First-principles data

Formula, Space group, Functional, Volume [Å³ per atom], measured
Yb2O3, C2/m, r²SCAN, 13.0, Yb2O3 (Ia-3): volume 14.18 Å³/atom (diffraction)
Rb7Br9, P2/m, r²SCAN+rVV10, 35.4, -
Mn2Au5, No. 12, PBE, 17.0, volume 16.67 Å³/atom (diffraction)
URhIn, No. 189, r²SCAN, 21.3, -
MnCo2PdN, No. 123, r²SCAN, 11.4, -
Tb2CuGe4O12, No. 2, r²SCAN, 13.3, volume 13.33 Å³/atom (diffraction)
Rb2GeBr5Cl, No. 107, HSE06+D3, 29.9, -
Ni7In2Si8O26, P1, r²SCAN, 10.2, -
Sr(OH)2, P63mc, r²SCAN+rVV10, 11.2, -
Mn3O5, P2/m, r²SCAN+U, 10.7, -
Th2Pt2In, No. 127, r²SCAN, 24.1, -
Ta3As2O10F, No. 146, r²SCAN+rVV10, 14.5, -